[vdW-DF2] CaV2O5 (P21/m): largest spin moment on one atom = 0.899 μB
[SOGGA11] CuGaCr4S8 (F-43m) (remark: not the ground state): largest spin moment on one atom = 2.821 μB; vs observed: ordered moment = 2.47 μB (for Cr, 2 K, powder neutron diffraction)
[PBEsol] FePd2Se2 (#72) (remark: doubtful): largest spin moment on one atom = 0.211 μB
[r2SCAN+D3(BJ)] NaLa2RuO6 (P21/c) (remark: not the ground state): largest spin moment on one atom = 1.773 μB; vs observed: ordered moment = 1.87 μB (for Ru, at 4 K, by neutron diffraction, on a powder)